First-principles data

At the r2SCAN level, Li4PbO4 (Cmcm) shows a highest phonon frequency ω_max of 691 cm-1, an ωLO,max at Γ of 691 cm-1, a phonon band centre of 384 cm-1, a Debye temperature from the mean phonon frequency of 737 K, a largest phonon band gap of 49 cm-1 and a ZPE of 71.5 meV/atom.
At the r2SCAN level, NaGeNbO5 (P21/c, #14) shows a highest phonon frequency ω_max of 948 cm-1, a phonon band centre of 374 cm-1, a Debye temperature from the mean phonon frequency of 717 K, a largest phonon band gap of 122 cm-1, a ZPE of 69.5 meV/atom and a specific isochoric heat capacity cv at T = 298 K of 0.557 J/(g K).
At the r2SCAN+rVV10 level, BPS4 (I222) shows a highest phonon frequency ω_max of 747 cm-1, an ωLO,max at Γ of 747 cm-1, a phonon band centre of 345 cm-1, a Debye temperature from the mean phonon frequency of 661 K, a largest phonon band gap of 53 cm-1 and a ZPE of 64.1 meV/atom.
At the r2SCAN+U level, Rb2MnO4 (Pnma, #62) (remark: may be too low, without LO-TO splitting) shows a highest phonon frequency ω_max of 948 cm-1.
According to r2SCAN, BaRu2O8 (C2/m, #12) (remark: may be too low, without LO-TO splitting) has a highest phonon frequency ω_max of 933 cm-1.
According to r2SCAN, K2MoO4 (C2/m, #12) has a highest phonon frequency ω_max of 913 cm-1, an ωLO,max at Γ of 912 cm-1, a phonon band centre of 309 cm-1, a Debye temperature from the mean phonon frequency of 592 K, a largest phonon band gap of 449 cm-1 and a ZPE of 57.4 meV/atom.
At the r2SCAN level, SrCu2F8 (I-4, #82) shows a highest phonon frequency ω_max of 721 cm-1, an ωLO,max at Γ of 715 cm-1, a phonon band centre of 290 cm-1, a Debye temperature from the mean phonon frequency of 556 K, a largest phonon band gap of 158 cm-1 and a ZPE of 53.9 meV/atom.
At the r2SCAN+rVV10 level, NH3 (P213, #198) shows a highest phonon frequency ω_max of 3520 cm-1, an ωLO,max at Γ of 3520 cm-1, a phonon band centre of 1382 cm-1, a Debye temperature from the mean phonon frequency of 2651 K, a largest phonon band gap of 1643 cm-1 and a ZPE of 257.0 meV/atom. Experiment gives it a Debye temperature of 241 K (solid, solid 15NH3, whole-molecule vibrations, nuclear resonance photon scattering).
According to r2SCAN, KNaNdTaO5 (P4/nmm, #129) has a highest phonon frequency ω_max of 851 cm-1, an ωLO,max at Γ of 851 cm-1, a phonon band centre of 307 cm-1, a Debye temperature from the mean phonon frequency of 588 K, a largest phonon band gap of 55 cm-1 and a ZPE of 57.0 meV/atom.
According to r2SCAN, LiBaH3 (Pm-3m, #221) has a highest phonon frequency ω_max of 1085 cm-1, an ωLO,max at Γ of 993 cm-1, a phonon band centre of 557 cm-1, a Debye temperature from the mean phonon frequency of 1068 K, a largest phonon band gap of 155 cm-1 and a ZPE of 103.6 meV/atom.
At the r2SCAN+rVV10 level, W3MoTe6Se2 (P-6m2, #187) shows a highest phonon frequency ω_max of 295 cm-1, a phonon band centre of 158 cm-1, a Debye temperature from the mean phonon frequency of 304 K, a largest phonon band gap of 0 cm-1, a ZPE of 29.5 meV/atom and a specific isochoric heat capacity cv at T = 298 K of 0.180 J/(g K).
According to r2SCAN+rVV10, AtCl3 (Cmc21) has a highest phonon frequency ω_max of 334 cm-1, an ωLO,max at Γ of 334 cm-1, a phonon band centre of 134 cm-1, a Debye temperature from the mean phonon frequency of 258 K, a largest phonon band gap of 38 cm-1 and a ZPE of 25.0 meV/atom.
At the r2SCAN level, Ca3LaP3 (P213) shows a highest phonon frequency ω_max of 328 cm-1, an ωLO,max at Γ of 328 cm-1, a phonon band centre of 180 cm-1, a Debye temperature from the mean phonon frequency of 346 K, a largest phonon band gap of 9 cm-1 and a ZPE of 33.5 meV/atom.
According to r2SCAN+U, Sr3Fe2O4Cl2 (I4/mmm, #139) has a highest phonon frequency ω_max of 639 cm-1, an ωLO,max at Γ of 589 cm-1, a phonon band centre of 231 cm-1, a Debye temperature from the mean phonon frequency of 444 K, a largest phonon band gap of 0 cm-1 and a ZPE of 43.0 meV/atom.
According to r2SCAN+rVV10, BiScTe3 (R3m, #160) has a highest phonon frequency ω_max of 243 cm-1, an ωLO,max at Γ of 243 cm-1, a phonon band centre of 108 cm-1, a Debye temperature from the mean phonon frequency of 207 K, a largest phonon band gap of 11 cm-1 and a ZPE of 20.1 meV/atom.
At the r2SCAN level, AlB2-type TaB2 (P6/mmm, #191) shows a highest phonon frequency ω_max of 829 cm-1, a phonon band centre of 458 cm-1, a Debye temperature from the mean phonon frequency of 879 K, a largest phonon band gap of 241 cm-1, a ZPE of 85.3 meV/atom and a specific isochoric heat capacity cv at T = 298 K of 0.243 J/(g K). When it is measured, the Debye temperature is 452 K (calorimetric, low-temperature heat capacity).
According to r2SCAN+rVV10, ordered MgTe0.5Se0.5 (Cm, #8) has a highest phonon frequency ω_max of 322 cm-1, an ωLO,max at Γ of 322 cm-1, a phonon band centre of 176 cm-1, a Debye temperature from the mean phonon frequency of 337 K, a largest phonon band gap of 79 cm-1 and a ZPE of 32.7 meV/atom.
At the r2SCAN level, In2CrTeO8 (Cmmm, #65) shows a highest phonon frequency ω_max of 812 cm-1, an ωLO,max at Γ of 802 cm-1, a phonon band centre of 381 cm-1, a Debye temperature from the mean phonon frequency of 731 K, a largest phonon band gap of 0 cm-1 and a ZPE of 70.8 meV/atom.
At the r2SCAN level, Mg(ClO4)2 (P21/c, #14) shows a highest phonon frequency ω_max of 1290 cm-1, an ωLO,max at Γ of 1290 cm-1, a phonon band centre of 514 cm-1, a Debye temperature from the mean phonon frequency of 986 K, a largest phonon band gap of 314 cm-1 and a ZPE of 95.6 meV/atom.
At the r2SCAN+U level, YCu3V4O12 (C2/m, #12) (remark: may be too low, without LO-TO splitting) shows a highest phonon frequency ω_max of 666 cm-1.
According to r2SCAN+rVV10, Rb3Au3Sb2 (R-3m, #166) has a highest phonon frequency ω_max of 195 cm-1, an ωLO,max at Γ of 195 cm-1, a phonon band centre of 78 cm-1, a Debye temperature from the mean phonon frequency of 149 K, a largest phonon band gap of 17 cm-1 and a ZPE of 14.5 meV/atom.
According to r2SCAN, SiO2 (I-43m, #217) has a highest phonon frequency ω_max of 1232 cm-1, an ωLO,max at Γ of 1230 cm-1, a phonon band centre of 566 cm-1, a Debye temperature from the mean phonon frequency of 1086 K, a largest phonon band gap of 237 cm-1 and a ZPE of 105.3 meV/atom. When SiO2 (P3221) is measured, the Debye temperature is 563 K (from elastic constants, acoustic-resonance spectroscopy).
According to r2SCAN, eta-Nb3Cr3C (remark: may be too low, without LO-TO splitting) has a highest phonon frequency ω_max of 677 cm-1.
According to r2SCAN+U, CaV2O4 (P21/c, #14) has a highest phonon frequency ω_max of 689 cm-1, an ωLO,max at Γ of 685 cm-1, a phonon band centre of 370 cm-1, a Debye temperature from the mean phonon frequency of 710 K, a largest phonon band gap of 0 cm-1 and a ZPE of 68.9 meV/atom.